Q: What does r²SCAN give for a neutral Sc antisite on the Cu site (ScCu) in Sc₅Fe₂Cu in Fmmm (32-atom cell, chemical potentials of the pure elements) (remark: doubtful: the cells may be in different spin or electronic states, so their differences needn't come from the stated change)?
A: The E_f is -0.74 eV.

Task: estimate the GGA-PBEsol result for substitutional S on the N site (SN) in Hf₃Zr₂C₄N in R3̄m (on 1 of 4 sublattice sites).
Answer: density of electronic states g(E) within roughly 0.4 eV on either side of the Fermi level 0.203 states/eV per atom

Task: estimate the GGA-PBEsol result for the (100) surface of Ca2PtO4 in Pbam (5.7 Å film).
Answer: CBM depth below vacuum 3.62 eV

Task: estimate the BEEF-vdW result for the (010) surface of TiVS3 in P21/m (9.7 Å film).
Answer: density of electronic states g(E) within roughly 0.2 eV on either side of the Fermi level 0.651 states/eV per atom

Task: estimate the PBEsol+DMFT result for substitutional Sn on the Al site (SnAl) (next to 6 Al, 4 Co and 4 Cu) in RuCoCu₂Al₄ in P4mm (on 1 of 16 sublattice sites).
Answer: maximum dynamically screened moment of a d shell in the paramagnetic state 0.245 Bohr magnetons and instantaneous d-shell moment (maximum over sites) 1.338 Bohr magnetons

Task: estimate the GGA-PBEsol result for the (001) surface plane of Y₂PbTe₄ in C2/m (6.8 Å slab).
Answer: average nearest-neighbor distance 2.963 Å, slab thickness between the outermost nuclei 4.774 Å and closest atom–atom distance 2.904 Å

Task: estimate the r²SCAN result for the (100) surface plane of Mn₃Zn₂Ga₂ in C2/m (9.0 Å slab).
Answer: magnetic moment 1.40 μB per atom

Task: estimate the HSEsol result for beta-UCdO₄.
Answer: computed Eg 3.91 eV

Task: estimate the HSE result for substitutional In on the Si site (InSi) in La₃CuSiS₇ in P6₃ (on 1 of 4 sublattice sites).
Answer: computed maximum bandgap in the neighbourhood of the Fermi energy 2.664 eV and computed energy of the lowest unoccupied state relative to the highest occupied state 0.000 eV

Q: What does LDA give for substitutional Au on the Ag site (AuAg) (site 2 of 2) in MgAg₆Bi in P6̄m2 (on 1 of 18 sublattice sites)?
A: The density of electronic states g(E) within roughly 0.4 eV on either side of the Fermi level is 0.333 states/eV per atom.

Task: estimate the AM05 result for the (101̄0) surface plane of V₂ZnN in P6₃/mmc (12.4 Å slab).
Answer: work function φ 3.48 eV

As measured, LiCl (Fm-3m) has a band gap of 9.4 eV.
Q: What does HSE12s give for LiCl (lithium chloride) in P6₃/mmc?
A: The computed Eg is 7.93 eV.

Task: estimate the GGA-PBEsol result for Ti₂Sn in P6₃/mmc.
Answer: density of electronic states g(E) within roughly 0.4 eV on either side of the Fermi level 0.912 states/eV per atom

Task: estimate the B3LYP result for a neutral Mn vacancy in Tl2MnSnTe4 in I-42m (32-atom cell) (remark: not the ground state).
Answer: computed maximum bandgap in the neighbourhood of the Fermi energy 0.746 eV, net spin magnetization integrated over the cell 13 Bohr magnetons and maximum local spin moment 4.394 Bohr magnetons

Q: What does r2SCAN+SOC give for a neutral As-on-P antisite (site 6 of 6) in TaNb3AsP3 in Cm (32-atom cell, from the pure elements)?
A: The E_f is 0.77 eV.

Q: What does HSE give for the (100) surface plane of Ag₃AsS₄ (silver tetrathioarsenate) in I4̄2m (14.1 Å slab)?
A: The surface energy per unit area is 0.28 J/m2.

Q: What does r²SCAN give for Nb₄W₃Mo₄ in C2/m?
A: The length of lattice vector a is 28.80 Å, the lattice constant b is 4.530 Å, the c-axis lattice parameter is 2.778 Å, the density is 12.00 g/cm3, the average nearest-neighbor distance is 2.757 Å and the β angle of the conventional unit cell is 93.61 deg.

Q: What does GGA-PBEsol give for the (100) surface plane of Co₂NiAg in I4/mmm (5.4 Å slab)?
A: The density of electronic states g(E) within roughly 0.2 eV on either side of the Fermi level is 1.573 states/eV per atom, the spin polarisation near the Fermi level is -76.05 % and the maximum local spin moment is 1.916 Bohr magnetons.

Q: What does PET-OMat-S (machine-learned potential) give for Bi substituting for W in Cr2Ti2WC5 in R-3m (1 in 4)?
A: The energy of substitution is 7.75 eV.

Task: estimate the PET-OMat-S (machine-learned potential) result for VPd₆Cu₅ in Cmmm (remark: without LO-TO splitting).
Answer: highest Γ-point phonon frequency 227 cm^-1

Task: estimate the HSE result for the (110) surface of Rh5CuAl4 in P4/mmm (6.3 Å film) (remark: doubtful: it includes the strain energy of another functional's geometry).
Answer: surface energy per unit area 2.20 J/m2

Task: estimate the PET-MAD-S 1.6 (machine-learned potential) result for Pd6Sb2P in P-62m (remark: without LO-TO splitting).
Answer: highest Γ-point phonon frequency 272 cm^-1

Q: What does r²SCAN give for InAlSe₂ in P1̄?
A: The isotropic shear modulus μ (Hill approximation) is 9.99 GPa, the aggregate Young's modulus Y (VRH) is 25.15 GPa, the Voigt-Reuss-Hill Poisson ratio ν_VRH is 0.258, the polycrystalline P-wave velocity is 2.630 km/s, the vt (polycrystal) is 1.502 km/s and the Debye temperature ΘD from the average sound velocity is 163.5 K.

Task: estimate the PBEsol+SOC result for the (100) surface plane of U₂Pt₂In in P4/mbm (11.5 Å slab) (remark: not the ground state).
Answer: density of electronic states g(E) within roughly 0.2 eV on either side of the Fermi level 2.345 states/eV per atom, maximum local spin moment 2.213 Bohr magnetons and maximum magnitude of the site-projected orbital moment 2.822 Bohr magnetons

Q: What does GGA-PBEsol give for BaSrSnO₄ in Cmc2₁?
A: The electron band mass is 0.39 m0.

Q: What does r2SCAN+SOC give for the (100) surface plane of VTaC₂ in C2/m (6.5 Å slab) (remark: doubtful: it includes the strain energy of another functional's geometry)?
A: The surface energy per unit area is 1.54 J/m2.

Q: What does GGA-PBEsol give for a (001) film of ScVSb (about 13 Å thick (on the ordered crystal's own axes), with Hf for the outermost Sc)?
A: The average nearest-neighbor distance is 2.720 Å, the thickness excluding van der Waals radii is 11.19 Å and the nearest-neighbor distance between a substituted site and the rest of the film is 2.829 Å.

Task: estimate the r²SCAN result for the (101̄1) surface plane of Fe₆Ga in R3̄m (10.2 Å slab).
Answer: magnetic moment 2.33 μB per atom

Q: What does optPBE-vdW give for Y₅ZrN₆ in C2/m?
A: The density of electronic states g(E) within roughly 0.4 eV on either side of the Fermi level is 0.136 states/eV per atom.

Q: What does r²SCAN give for ScNiAl₅ in P4/mmm?
A: The density of electronic states g(E) within roughly 0.4 eV on either side of the Fermi level is 0.287 states/eV per atom.

As measured, FeSi2 (Cmce) has a work function of 4.7 eV (film, ultraviolet photoelectron spectroscopy).
Task: estimate the r²SCAN result for the (001) surface of FeSi2 in P4/mmm (20.4 Å film).
Answer: work function φ 5.59 eV

Task: estimate the HSE result for the (001) surface of Pd8AuSn2 in Immm (17.9 Å film).
Answer: computed Eg 0.00 eV